Simulation summary

We ran DFT-PBE on a (10-10) slab of scandium silver germanide ScAgGe [P-62m, hexagonal] (d_slab = 3.9 Å) and found that its vacuum work function is 3.84 eV.

When a (001) slab of columbium (Nb) (d_slab = 11.4 Å) is calculated with DFT-PBEsol, the vacuum work function is 3.62 eV. When it is measured, the work function is 4.02 eV (bcc, single crystal, (001) face).

We ran vdW-DF-cx on SnGeSb2Te5(010) surface [Cm, monoclinic] (d_slab = 9.3 Å) and found that its vacuum work function is 4.73 eV.

We ran DFT-r2SCAN on β-gold monoselenide(010) surface (d_slab = 3.8 Å) and found that its vacuum work function is 4.36 eV.

When a (101) slab of copper monoxide (CuO) [P42/mmc, tetragonal] (d_slab = 5.0 Å) is calculated with DFT-r2SCAN, the vacuum work function is 5.61 eV. In the lab, CuO (tenorite, C2/c) shows a work function of 5.3 eV.

We ran DFT-PBE on WC-type molybdenum monophosphide(11-20) surface (d_slab = 8.0 Å) and found that its vacuum work function is 4.66 eV.

We ran DFT-r2SCAN on a film, in (110) orientation, of intermetallic CoFe (~10 Å thick, outermost Fe replaced by Pd) and found that its vacuum work function is 4.91 eV.

When a (100) slab of lanthanum iron silicide LaFeSi [P4/nmm, tetragonal] (d_slab = 10.1 Å) is calculated with DFT-PBEsol, the vacuum work function is 3.23 eV. In experiments on LaFeSi (P4/nmm), the work function is 3.2 eV (powder).

When a film, in (001) orientation, of titanium monosilicide (TiSi) (~10 Å thick, outermost Si replaced by C) is calculated with DFT (LDA), the vacuum work function is 3.43 eV.

When a (001) slab of tantalum vanadium silicide Ta2VSi6 [C222, orthorhombic] (d_slab = 19.6 Å) is calculated with vdW-DF, the vacuum work function is 3.95 eV.

We ran DFT-r2SCAN on intermetallic NaIn2(10-11) surface [P6/mmm, hexagonal] (d_slab = 11.1 Å) and found that its vacuum work function is 3.38 eV.

When NbTi2CN2(10-10) surface [P-3m1, trigonal] (d_slab = 10.6 Å) is calculated with DFT-PBE, the vacuum work function is 3.83 eV.

When intermetallic Co2Cu2Al(001) surface [I4/mmm, tetragonal] (d_slab = 14.6 Å) is calculated with DFT-PBEsol, the vacuum work function is 4.42 eV.

When a (100) slab of tungsten cobalt boride W2CoB2 [Immm, orthorhombic] (d_slab = 9.5 Å) is calculated with RPBE, the vacuum work function is 4.39 eV.

When intermetallic Ru3Ga(0001) surface [P63/mmc, hexagonal] (d_slab = 8.7 Å) is calculated with BLYP (remark: doubtful), the vacuum work function is 4.21 eV.

We ran DFT-PBEsol on CaCO(100) surface [I4mm, tetragonal] (d_slab = 5.4 Å) and found that its vacuum work function is 2.63 eV.

We ran DFT-PBE on a film, in (001) orientation, of nickel monogermanide (NiGe) (~9 Å thick, outermost Ge replaced by Si) and found that its vacuum work function is 4.41 eV.

We ran DFT-PBE on a two-dimensional crystal of HfSeTe (remark: doubtful) and found that its vacuum work function is 4.60 eV.

When the (010) surface of La2PtAuAl6 [Cm] (6.5 Å film) is calculated with DFT-PBEsol, the vacuum work function is 4.00 eV.

When 2H-germanium(0001) surface (16.8 Å thick hydrogen-passivated film) is calculated with DFT-PBE, the vacuum work function is 4.26 eV.

We ran MS2 on a film, in (111) orientation, of scandium (Sc) (ca. 8 Å thick) and found that its vacuum work function is 3.77 eV.

We ran optB88-vdW on a two-dimensional crystal of scandium indium selenide ScInSe3 [P3m1, trigonal] (number of layers: 3) (remark: doubtful) and found that its vacuum work function is 3.83 eV.

When a two-dimensional crystal of tantalum molybdenum sulfide Ta4MoS10 [Cm, monoclinic] (1-layer slab) is calculated with PBE+D3(BJ), the vacuum work function is 5.85 eV.

We ran PW91 on a (010) slab of iridium platinum silicide IrPtSi2 [P21/m, monoclinic] (d_slab = 7.1 Å) and found that its vacuum work function is 4.73 eV.